First-principles data

* MnHg2Ga2 [Fmmm]: MACE-MPA-0 (machine-learned potential) (remark: not the ground state) volume 21.7 Å³ per atom
* PdPtGeSi [Pm], at 10 GPa: PBEsol volume 14.6 Å³ per atom
* zinc indate [Pnma]: r2SCAN volume 12.9 Å³ per atom
* In2GaAlN4 [Cm]: SevenNet-l3i5 (machine-learned potential) volume 13.5 Å³ per atom
* Hg4SSeTe2 [P3m1], +2.4% uniaxial strain along [0001]: PET-OMAD-S (machine-learned potential) volume 31.0 Å³ per atom
* indium monosulfide [R3m]: MACE-MPA-0+D3(BJ) (machine-learned potential) volume 27.0 Å³ per atom [experimental value: InS (Pnnm): volume = 23.29 Å³/atom (diffraction)]
* lithium indium oxide [R-3m], -0.75% uniaxial strain along [0001]: PBE+D3(BJ) volume 11.0 Å³ per atom
* zinc metastannate [C2/m], at 3 GPa: PBE volume 12.5 Å³ per atom
* WC-type tantalum nitride, +3% biaxial strain in the (0001) plane: LDA volume 10.9 Å³ per atom [experimental value: unstrained TaN (P-6m2): volume = 10.78 Å³/atom (diffraction)]
* ordered Al0.5Ga0.5N [P-6m2]: PBE+D3(BJ) volume 15.1 Å³ per atom
* Zn2Hg2SeTe3 [Cm]: PBE volume 31.6 Å³ per atom
* LiNiAsO4 [I-4]: PET-OMat-S (machine-learned potential) volume 13.3 Å³ per atom
* ordered Hf0.5Zr0.5O2 [Pmmn]: r2SCAN volume 11.1 Å³ per atom
* ferroelectric orthorhombic zirconia: PET-OMAD-S (machine-learned potential) volume 11.2 Å³ per atom [experimental value: volume = 11.28 Å³/atom (diffraction)]
* In2SbAs [R3m]: r2SCAN volume 31.8 Å³ per atom
* Pd2MnNiO4 [P2/m]: PBEsol volume 10.6 Å³ per atom
* HfZrCN [P3m1], +2.4% uniaxial strain along [1-100]: r2SCAN volume 12.5 Å³ per atom
* HfMoN2 [P-3m1]: PBE volume 11.0 Å³ per atom
* Cd5SSe2Te2 [Imm2]: PBEsol volume 23.7 Å³ per atom
* ZrSiCSn [P3m1]: PBE volume 19.3 Å³ per atom
* GeBiSbSe4 [R3m]: rev-vdW-DF2 volume 26.7 Å³ per atom
* antiperovskite Co3SnC [Pm-3m]: WC volume 11.1 Å³ per atom
* full-Heusler TiCo2Sn: r2SCAN volume 13.9 Å³ per atom [experimental value: volume = 14.02 Å³/atom (diffraction)]
* rock-salt NbC [Fm-3m]: r2SCAN volume 11.2 Å³ per atom [experimental value: volume = 11.16 Å³/atom (diffraction)]
* SiGeN2F2 [Cmmm]: LDA volume 9.8 Å³ per atom
* Sr2FeOsO6 [P4/mmm], P4/mmm order with 33% unlike pairs: PBE volume 12.4 Å³ per atom
* scandium tantalate [C2/c]: PBE volume 11.3 Å³ per atom
* InScN2 [P3m1]: PBE volume 15.2 Å³ per atom
* AlGa2As3 [P3m1]: PBEsol volume 22.8 Å³ per atom
* Pb2SO5 [C2/m]: SCAN volume 15.3 Å³ per atom [experimental value: volume = 15.39 Å³/atom (diffraction)]
* fluorite-type chromium dihydride: PBEsol (remark: not the ground state) volume 5.5 Å³ per atom
* GaB2PAs2 [P3m1]: r²SCAN+D3(BJ) volume 15.7 Å³ per atom